[HSE06@PBE] Ba2 Bi1 O6 Ta1 (space group I4/m), +2.4% uniaxial strain along [001]: calculated E_gap = 3.82 eV; vs lab value: Ba2 Bi1 O6 Ta1 (R-3): band gap = 3.2 eV (film, 40 nm, optical absorption)
[LDA] InB5P6 (space group Amm2): calculated E_gap = 0.00 eV
[PET-MAD-S 1.6+D3(BJ) (machine-learned potential)] ZnTe (space group P63mc), -1% biaxial strain in the (0001) plane: V/N = 27.6 Å3/atom; vs lab value: unstrained ZnTe (F-43m): volume = 28.08 Å³/atom (diffraction)
[rev-vdW-DF2] MnBi2Se4 (space group R-3m): ΔE_f = -0.35 eV per atom
[r2SCAN] Ge5 N8 Si1 (space group Pm): V/N = 12.0 Å3/atom
[PBE+D3(BJ)] In4 S1 Se3, freestanding sheet: orientationally averaged effective hole mass (harmonic average) = 3.796 m₀
[PBE] anatase-type zirconia (space group I41/amd): average electron effective mass = 0.64 m₀
[PBE+D3(BJ)] Se4 Sn1 Zr1 (space group P2/m): V/N = 25.2 Å3/atom